Simulation summary

[r²SCAN] UIn2Sr3O9 [P21/c, monoclinic]: average volume per atom = 14.4 Å3/atom
[r2SCANh] CrFeMgO4 [P4122, tetragonal]: average volume per atom = 10.2 Å3/atom
[r²SCAN] Sc6CoCu5 [Immm]: average volume per atom = 16.8 Å3/atom
[PBEsol] scheelite strontium tungsten oxide [I41/a, tetragonal]: average volume per atom = 14.4 Å3/atom
[r2SCAN+rVV10] Sr5Ge3 [I4/mcm, tetragonal]: average volume per atom = 32.4 Å3/atom [measured: volume = 32.61 Å³/atom (298 K, diffraction)]
[r²SCAN] CuNd2BaO5 [P4/mbm, tetragonal]: average volume per atom = 14.6 Å3/atom [measured: volume = 14.52 Å³/atom (diffraction)]
[r²SCAN] ZnSnNb2O8 [P2]: average volume per atom = 11.5 Å3/atom
[r²SCAN] HfZr2 [P6/mmm]: average volume per atom = 22.6 Å3/atom
[r2SCAN+rVV10] Al7MgBa2 [C222, orthorhombic]: average volume per atom = 24.1 Å3/atom
[HSE06] V8Ca7KO16 [C2, monoclinic]: average volume per atom = 11.6 Å3/atom
[r2SCAN+rVV10] HgP [C2/m, monoclinic]: average volume per atom = 23.6 Å3/atom
[r²SCAN] Ni3TeO6 [R3]: average volume per atom = 10.3 Å3/atom [measured: volume = 10.34 Å³/atom (diffraction)]
[HSEsol] Sn7AlMg8As16 [I-4, tetragonal]: average volume per atom = 26.7 Å3/atom
[r2SCAN+rVV10] AgCu3Ti [Pnma, orthorhombic], no spin: average volume per atom = 13.3 Å3/atom
[r2SCAN+rVV10] FeReZr [Amm2, orthorhombic]: average volume per atom = 16.1 Å3/atom
[r²SCAN] barium hexafluorohafnate [Cmme, orthorhombic]: average volume per atom = 14.8 Å3/atom